GGA-PBEsol predicts that Cu6IrRh (P-6m2, No. 187) has a V/N of 12.1 A^3/atom.

GGA-PBEsol gives GeTa (F-43m, No. 216) a V/N of 24.1 A^3/atom.

LDA predicts that thortveitite-type indium pyrosilicate ((100) in-plane biaxial strain of -3%) has a computed minimum direct energy gap of 3.172 eV.

PBEsol+U predicts that Ba2O6TiZr (Fm-3m, No. 225) (remark: doubtful: it includes the strain energy of another functional's geometry) has an energy difference ΔE with respect to the P4/mmm phase of -17.22 meV per atom.

r²SCAN gives Ba3O9SnTi2 (Cmm2, No. 35) (uniaxial strain ∥ [010]: -1.2%) a computed minimum direct energy gap of 2.882 eV.

GGA-PBE predicts that CGe3 (P-4m2, No. 115) (applied [100]–[001] shear of +2.4%) has a mean NN distance of 2.181 Å, a d_min(C–first shell) of 2.109 Å and a largest C–ligand distance in the first coordination shell of 2.137 Å.

GGA-PBEsol predicts that YIn2AlO6 (R3) (remark: doubtful) has a mh* (harmonic average over directions) of 3.103 m₀.

GW (G₀W₀@PBE) gives ScGaN2 (P3m1) a computed band gap of 3.21 eV.

GGA-PBE gives Cd3S5SeZn3 (P3m1, No. 156) a conduction-band effective mass of 0.13 m₀.

r²SCAN predicts that Ge4N8SiSn (R3m, No. 160) has a conduction-band effective mass of 0.40 m₀.

AM05 gives Al2W (Cmmm, No. 65) a density of states within about 0.2 eV of the Fermi energy of 0.637 states/eV per atom.

GGA-PBE predicts that K2NbO6Ta (P4/mmm, No. 123) (uniaxial strain ∥ [001]: +2.4%) has a V/N of 13.3 A^3/atom.

GGA-PBE predicts that C2NbV (P-6m2, No. 187) (remark: without LO-TO splitting) has a highest-frequency Γ mode without LO–TO splitting of 665 1/cm.

GGA-PBEsol predicts that a sheet of TaMoSeTe3 (+2% uniaxial strain in its plane, at right angles to a shortest lattice vector, other dimensions held) (remark: doubtful) has an electron work function of 4.93 eV.

GGA-PBEsol gives W2MoO9 (Cmmm) (+1.12% shear strain between [001] and [100]) (remark: doubtful: the gap is so narrow that the bands may be inverted) a mh* (harmonic average over directions) of 1.862 m₀.

GGA-PBEsol gives stannous sulfide (Pnma, No. 62) a V/N of 23.5 A^3/atom. Measurements on SnS (Pnma) find a volume of 24.31 Å³/atom (diffraction).

GGA-PBEsol gives wurtzite cadmium(II) telluride ((11-20) in-plane biaxial strain of -2%) an out-of-plane strain normal to (11-20) of 2.246 %.

WC gives Au3La (Fm-3m) a V/N of 21.7 A^3/atom.

GGA-PBEsol predicts that Cu3Ni (Cmmm, No. 65) ((100) in-plane biaxial strain of +1.2%) has a lattice constant a of 4.965 Å, a b of 7.096 Å, a cell parameter along the c axis of 2.543 Å, a ρ_calc of 9.244 g/cm³, a mean NN distance of 2.483 Å and a d_min(Cu–first shell) of 2.483 Å.

GGA-PBE gives CdMgS2 (R-3m, No. 166) a V/N of 19.4 A^3/atom.

GGA-PBE predicts that GeNi2Si (Pmn2_1, No. 31) (-3.6% [100] uniaxial strain, lateral dimensions fixed) has a mean NN distance of 2.305 Å, a d_min(Ni–first shell) of 2.262 Å and a largest Ni–ligand distance in the first coordination shell of 2.894 Å.

GGA-PBE gives a 2D sheet of SSeW (ε_biax = +1.5% in plane) (remark: doubtful) an ionisation energy of 5.73 eV.

LDA gives antifluorite dirhodium phosphide a density of states within about 0.2 eV of the Fermi energy of 0.317 states/eV per atom and a ⟨vF⟩ of 8.615 10⁵ m/s.

HSE predicts that B-type Sc2O3 (C2/m) has a computed minimum direct energy gap of 5.546 eV. In the lab, Sc2O3 (Ia-3) shows a band gap of 6.0 eV (approximate).